With HISS+SOC, we obtain for fluorite-type PtSn2 (remark: doubtful) an electronic density of states near the Fermi level (within about 0.4 eV) of 0.336 states/eV per atom.
With HSE06 hybrid DFT, we obtain for YWO4 in Cmmm, #65 a theoretical band gap of 0.00 eV.
Calculations on MgRh3B in Pm-3m, #221 with DFT (PBEsol) yield an electronic density of states near the Fermi level (within about 0.2 eV) of 0.759 states/eV per atom, an arithmetic mean of the Voigt and Reuss shear moduli of 107.7 GPa, a VRH-averaged elastic modulus E of 273.6 GPa, an elastic stiffness constant C11 of 421.0 GPa, an elastic stiffness constant C12 of 87.21 GPa and an elastic stiffness constant C44 of 79.72 GPa.
Calculations on Sc5Co4Fe in P4/mmm, #123 with r2SCAN meta-GGA yield a theoretical density of 5.401 g cm⁻³, a mean nearest-neighbour distance of 2.720 angstrom, a unit-cell edge length a of 3.140 angstrom, a cell length c of 16.10 angstrom and an average distance from the Fe site to its 8 nearest neighbors of 2.857 angstrom.
With HSE06 hybrid DFT, we obtain for PdAu2InSb in P3m1 (on the lattice of PdNi2InSb) a theoretical band gap of 0.00 eV.
With HSE06 hybrid DFT, we obtain for AgAl4Si in I41/amd, #141 an electronic density of states near the Fermi level (within about 0.4 eV) of 0.260 states/eV per atom.
Calculations on Li4SSe in P4/mmm, #123 with HSE06 hybrid DFT yield a theoretical band gap of 3.87 eV.
With PET-OMAD-S (machine-learned potential), we obtain for Pd3MgIn2 in P-3m1, #164 an arithmetic mean of the Voigt and Reuss shear moduli of 35.23 GPa, a VRH-averaged elastic modulus E of 96.22 GPa, a frequency of the highest optical mode at Γ in the computed cell of 243.4 1/cm, a ΔE_mix vs. Pm-3m PdIn and Pm-3m PdMg of -48.63 meV atom⁻¹, an isotropic Poisson ratio (VRH) of 0.366 and a longitudinal sound speed in the polycrystalline material of 4.172 km s⁻¹.
With DFT (PBEsol), we obtain for Mg2In2O5 in R3m, #160 an elastic stiffness constant C33 of 199.0 GPa, an elastic stiffness constant C44 of 47.08 GPa, an isotropic Poisson ratio (VRH) of 0.350, a longitudinal sound speed in the polycrystalline material of 6.199 km s⁻¹, a shear sound speed (polycrystalline) of 2.979 km s⁻¹ and an elastic-constant Debye temperature T_D of 424.6 K.
With evGW@r2SCAN, we obtain for wurtzite BP (+3% uniaxial strain along [11-20]) a theoretical direct band gap of 3.461 eV. In experiments on BP (F-43m), the smallest direct gap is 4.25 eV (film, photo- and electroreflectance).
Calculations on MoPt2Au in P4/mmm, #123 (on the lattice of MoPt2Cu) with HSE06 hybrid DFT yield an electronic density of states near the Fermi level (within about 0.2 eV) of 0.364 states/eV per atom and a Fermi velocity averaged over the Fermi surface of 6.906 10⁵ m/s.
With vdW-DF2, we obtain for wolframite-type NiWO4 (+3% biaxial strain in the (100) plane) (remark: not the ground state) a theoretical band gap of 0.83 eV. In the lab, NiWO4 (P2/c) shows an optical gap of 3.0 eV (from a Tauc plot that assumes an indirect gap, at room temperature, by optical absorption, on a platelet of compacted powder).
Calculations on Na2SnF6 in P-31m with PET-MAD-S 1.6 (machine-learned potential) yield an arithmetic mean of the Voigt and Reuss shear moduli of 25.03 GPa, a VRH-averaged elastic modulus E of 64.24 GPa, an elastic stiffness constant C11 of 71.09 GPa, an elastic stiffness constant C12 of 30.13 GPa, an elastic stiffness constant C13 of 41.89 GPa and an elastic stiffness constant C33 of 78.77 GPa.
With r2SCAN meta-GGA, we obtain for Cu6SnMoSe4S4 in Imm2, #44 an atomic volume of 21.0 Å^3/atom.
Calculations on Pb2SnMgSe4 in Pm, #6 with MACE-MPA-0 (machine-learned potential) yield an atomic volume of 33.2 Å^3/atom.
Calculations on MgLaMn2Al in F222, #22 with DFT (PBEsol) yield a theoretical band gap of 0.00 eV.
Calculations on Sc2Ti2O7 in C2/m, #12 with DFT (PBEsol) yield an atomic volume of 13.0 Å^3/atom.
Calculations on BaRu2Sn in R-3m with SCAN+rVV10 yield a ΔE_f of -0.04 eV atom⁻¹.
Calculations on SiGe9 in I-4m2 (+1.6% uniaxial strain along [110], other dimensions held) with HSE06 hybrid DFT yield a wavenumber of the lowest-lying optical phonon at the Brillouin zone centre (negative if imaginary) of 67.33 1/cm.
With DFT-LDA, we obtain for VCrRu2 in P4/mmm, #123 a total magnetic moment per atom of 0.58 Bohr magnetons per atom.
Calculations on PtCu3Al4 in P4/mmm, #123 with HSE06 hybrid DFT yield an atomic volume of 13.7 Å^3/atom.
With r2SCAN meta-GGA, we obtain for La4SnSe3 in I4/mmm, #139 (+1.6% uniaxial strain along [100]) an atomic volume of 30.9 Å^3/atom.
Calculations on Al4P3As in R3m, #160 with GFN1-xTB (tight binding) yield an atomic volume of 21.5 Å^3/atom.
With PET-MAD-S 1.6 (machine-learned potential), we obtain for NaCaP in P4/nmm, #129 a wavenumber of the lowest-lying optical phonon at the Brillouin zone centre (negative if imaginary) of 130.0 1/cm, a directionally averaged lattice thermal conductivity κ_L at 300 K of 4.525 W/m·K, a κ_L (⊥ c, 300 K) of 4.301 W/m·K, a c-axis component of the lattice thermal conductivity tensor at 300 K of 4.974 W/m·K and a direction-averaged lattice contribution to the thermal conductivity at 300 K with every element isotopically pure of 4.559 W/m·K.